GaP was studied in GFN1-xTB (tight binding), where its atomic volume equals 22.5 Å³ per atom. In the lab, it shows a volume of 20.24 Å³/atom (diffraction).

Within SevenNet-l3i5 (machine-learned potential), baddeleyite-type HfO2 is found to have an atomic volume of 11.7 Å³ per atom. In experiments on it, the volume is 11.53 Å³/atom (diffraction).

Within MACE-MPA-0+D3(BJ) (machine-learned potential), SnGeSi in C2/m is found to have an atomic volume of 25.1 Å³ per atom.

Within PET-OMat-S (machine-learned potential), fcc Ac is found to have an atomic volume of 45.4 Å³ per atom.

trigonal Sc2GaN3 in #164 was studied in PBEsol, where its atomic volume equals 10.6 Å³ per atom.

monoclinic V2Mo8Ge3Si3 in #5 was studied in PBE, where its atomic volume equals 14.5 Å³ per atom.

Within PET-OMat-S (machine-learned potential), FeCo2 in P-3m1 is found to have an atomic volume of 11.2 Å³ per atom.

hexagonal HfNbC2 in #187 was studied in SevenNet-l3i5 (machine-learned potential), where its atomic volume equals 11.9 Å³ per atom.

rhombohedral CoAl in #166 was studied in MEAM (force field), where its atomic volume equals 13.3 Å³ per atom.

α-KHF2 was studied in PET-MAD-S 1.6 (machine-learned potential), where its atomic volume equals 13.3 Å³ per atom. As measured, it has a volume of 13.68 Å³/atom (diffraction).

IrPt4 in I4/m was studied in MACE-MPA-0 (machine-learned potential), where its atomic volume equals 15.3 Å³ per atom.

tetragonal Sr2SeS in #123 was studied in r2SCAN+D3(BJ), where its atomic volume equals 28.8 Å³ per atom.